DFT results

Within HSE06 hybrid DFT, monoclinic KFe(CO3)(PO4) (space group P21, #4) is found to have a calculated band gap of 1.33 eV.
Within r2SCAN meta-GGA, hexagonal Ba3Sr3Ca (space group P63/m, #176) is found to have a slope of ln(magnetic moment) vs. ln(volume) of -0.18 and a B of 10.9 GPa.
rhombohedral K3Na3ZnF8 (space group R-3m, #166) was studied in r2SCAN meta-GGA, where its CBM effective mass equals 0.59 m_0.
V3ZnN (space group Cmcm) was studied in r2SCAN meta-GGA, where its interband ε2 at 3 eV equals 18 and its interband ε2 at 5 eV equals 7.7.
Within r2SCAN+rVV10, monoclinic NiInHfTe3 (space group P21/m, #11) is found to have a Fermi-level density of states of 0.43 per eV per atom.
monoclinic Y4BeI5 (space group C2/m, #12) was studied in r2SCAN+rVV10, where its ⟨q_Bader⟩(Y) equals 1.54 e, its ⟨q_Bader⟩(Be) equals -2.28 e and its ⟨q_Bader⟩(I) equals -0.78 e.
monoclinic Tl2Sc2NpS6 (space group C2/m, #12) was studied in r2SCAN+rVV10, where its Sc–S nearest-neighbor distance equals 2.60 Å, its Np–S nearest-neighbor distance equals 2.68 Å and its Tl–S nearest-neighbor distance equals 3.16 Å.
Within r2SCAN+rVV10, SnS (space group Cmc21) is found to have a ∂Eg/∂p of -208 meV/GPa, a calculated dE_g/d ln V of 5.54 eV, a calculated slope of the minimum direct gap vs. ln(V/V0) of 4.77 eV and a B of 26.7 GPa. Experimentally, SnS (Pnma) has a bulk modulus of 38.68 GPa (polycrystal, 97% dense, ultrasonic speeds).
rhombohedral KCrSeS (space group R3m, #160) was studied in r2SCAN meta-GGA, where its ab-plane hole mass equals 2.5 m_0 and its hole mass parallel to the c-axis equals 8.3 m_0.
Within r2SCAN meta-GGA, orthorhombic YIr2In5 (space group Immm, #71) is found to have a σ_abs/V for a small spherical nanoparticle in water at λ = 400–700 nm of 14 μm²/μm³ and a σ_abs/V for a small spherical nanoparticle in water at λ = 700–1350 nm of 6.1 μm²/μm³.
Within r2SCAN meta-GGA, hexagonal Y2O2S (space group P63/mmc, #194) is found to have a modulus of elasticity in shear of 66.6 GPa, a Young's modulus of elasticity of 170 GPa, a Poisson's ratio ν of 0.28, a density of 4.86 g/cm³, a B of 127 GPa and a universal elastic anisotropy index of 0.08. When Y2O2S (P-3m1) is measured, the density is 4.9 g/cm³ (Tb-activated phosphor).
KAuS (space group Cmcm) was studied in r2SCAN+rVV10, where its elastic stiffness constant C44 equals 16.2 GPa, its elastic stiffness constant C55 equals 6.9 GPa and its elastic stiffness constant C66 equals 5.4 GPa.
Within r2SCAN+rVV10, orthorhombic P (space group Amm2, #38) is found to have a Bader volume averaged over P sites of 21.4 Å^3.
Within r2SCAN meta-GGA, T2-Nb5SiB2 is found to have a σ_abs/V for a small spherical nanoparticle in water at λ = 400–700 nm of 12 μm²/μm³ and a σ_abs/V for a small spherical nanoparticle in water at λ = 700–1350 nm of 4.3 μm²/μm³.
NiCoO3 (space group P-1) was studied in r2SCAN+U, where its energy above the hull (EAH) equals 65 meV atom⁻¹ and its density equals 6.02 g/cm³.
Within r2SCAN meta-GGA, monoclinic Ag5Au4In (space group C2/m, #12) is found to have a V/N of 17.8 Å³ per atom.
Within r2SCAN meta-GGA, MnCu5Zn6 (space group Immm) is found to have an unscreened plasma frequency of 6.86 eV, a √⟨v_F²⟩ of 8.87 ×10⁵ m/s, a ρ·λ of 10.4 ×10⁻¹⁶ Ω m², a lowest plasma frequency ωp of 6.48 eV, a maximum plasma frequency of 7.23 eV and a resistivity–mean free path product along the best axis of 9.45 ×10⁻¹⁶ Ω m².
MgNi3Rh3P4 (space group P-6m2) was studied in r2SCAN meta-GGA, where its average imaginary part of the interband relative permittivity (800–2500 nm) equals 34.
orthorhombic AgSc(SeO3)2 (space group Pnma, #62) was studied in r2SCAN meta-GGA, where its calculated Eg^dir equals 4.09 eV.
cubic YRhZn4 (space group F-43m, #216) was studied in r2SCAN meta-GGA, where its B/G ratio equals 1.87, its speed of longitudinal sound waves equals 5.02 km s⁻¹, its speed of sound (transverse waves) equals 2.80 km s⁻¹, its average elastic wave velocity vm equals 3.12 km s⁻¹, its Debye temperature θD equals 373 K and its minimum lattice contribution to the thermal conductivity equals 0.95 W/(m K).
ZrTiMoCu (space group F-43m) was studied in r2SCAN meta-GGA, where its Ti–Mo nearest-neighbor distance equals 2.77 Å and its Zr–Cu nearest-neighbor distance equals 2.77 Å.
BaAg2Cl6 (space group Immm) was studied in r2SCAN+rVV10, where its interband ε2 at 3 eV equals 0.70 and its interband ε2 at 5 eV equals 0.08.
Within r2SCAN meta-GGA, monoclinic Li3IrO4 (space group C2/m, #12) is found to have an enthalpy of formation of -1.66 eV/atom.
Within r2SCAN+rVV10, monoclinic FrCuS3 (space group C2/c, #15) is found to have a first-neighbor distance r(S–S) of 2.10 Å, a Cu–S nearest-neighbor distance of 2.28 Å and a Fr–S nearest-neighbor distance of 3.54 Å.